Computed values

[HSE] Ba3SrCa4Re8O24 (P1, no. 1): ΔE_f = -2.08 eV/atom
[r²SCAN] SrMg4O5 (P21/m, no. 11): ΔE_f = -2.89 eV/atom
[r²SCAN] Co2NiIn7 (I4/mmm, no. 139): bulk modulus B = 81 GPa
[r2SCAN+rVV10] TiP3N6 (P21/c, no. 14) (remark: the magnetic order is undecided): net spin moment = 0.10 μB/atom
[r2SCAN+D4] Ir2Si3Te3 (R-3): shear modulus μ = 78 GPa, Young's modulus = 191 GPa
[r²SCAN] CaRu2O6 (P-31m, no. 162): bulk modulus B = 111 GPa
[r2SCAN+rVV10] Cu2Hg2SiSe5 (P-4, no. 81), no spin: calculated density = 6.75 g/cc, atomization energy per atom = 3.12 eV/atom
[r2SCAN+rVV10] RuSF2 (R-3m): atomic volume = 14.0 A^3/atom
[r2SCAN+rVV10] YbSiBr6 (P-3): ΔE_f = -1.39 eV/atom
[r2SCAN+rVV10] (1 0 1)-oriented anti-Ruddlesden–Popper Ba4As2O surface (I4/mmm, no. 139): surface formation energy = 0.57 J/m^2
[r2SCAN+U] CuGeO3 (Pnma): atomic volume = 10.7 A^3/atom; vs measured: CuGeO3 (Pmma): volume = 11.98 Å³/atom (diffraction)
[r2SCAN+rVV10] AlSbO3 (R-3): calculated density = 4.70 g/cc, atomization energy per atom = 5.43 eV/atom
[r²SCAN] chromium monosilicide (Cmcm, no. 63): ΔE_f = -0.10 eV/atom; vs measured: CrSi (P213): formation enthalpy = -15 kcal/mol (298 K)
[r2SCAN+rVV10] LaThC (P3m1): atomic volume = 25.8 A^3/atom
[r2SCAN+rVV10] Ge3Se4 (P212121): net spin moment = 0.00 μB/atom
[r2SCAN+rVV10] Y2C3Sb (C2/m, no. 12), no spin: calculated density = 4.85 g/cc, atomization energy per atom = 6.21 eV/atom, DOS at the Fermi level = 0.21 per eV per atom
[r²SCAN] VMn3C (Pm-3m, no. 221): shear modulus μ = 58 GPa, Young's modulus = 148 GPa
[r²SCAN] Ba3Zn3N4 (C2/m, no. 12): ΔE_f = -0.36 eV/atom
[r²SCAN] (1 0 2)-oriented Zn2SnGeP4 surface (I-4, no. 82): surface formation energy = 0.89 J/m^2
[r2SCAN+rVV10] (C6H16O3N2)Cl2·H2O (P1, no. 1): bulk modulus B = 19 GPa
[r²SCAN] Co6Ga (R-3, no. 148): net spin moment = 1.47 μB/atom
[r²SCAN] VMoAlGe3 (C2, no. 5) (remark: the magnetic order is undecided): net spin moment = 0.20 μB/atom
[r²SCAN] MnFe3PdB4 (P42mc, no. 105): ΔE_f = -0.26 eV/atom
[r²SCAN] BaGa2MoS6 (P21, no. 4): ΔE_f = -1.22 eV/atom
[r2SCAN+rVV10] molybdenum tribromide (P-62m, no. 189): net spin moment = 0.00 μB/atom
[r²SCAN] (10-11)-oriented dichromium nitride surface (P-31m, no. 162): surface formation energy = 1.99 J/m^2
[r2SCAN+rVV10] Zn2Sc2S5 (Cm): net spin moment = 0.00 μB/atom
[r²SCAN] Hf2Co3Al (P-3m1, no. 164): bulk modulus B = 168 GPa
[diffusion Monte Carlo on cohesion (with LDA's fixed nodes, against r2SCAN+rVV10)] carbon monoxide (Pnma, no. 62): change in cohesive energy on going from DFT to diffusion QMC = 0.01 eV/atom
[r2SCAN+U] FeZrO2(O2) (Pc, no. 7): ΔE_f = -2.25 eV/atom
[GGA-PBEsol] Ti3ZnC2 MAX phase: net spin moment = 0.00 μB/atom
[r²SCAN] Rb4WS5 (P21, no. 4): net spin moment = 0.00 μB/atom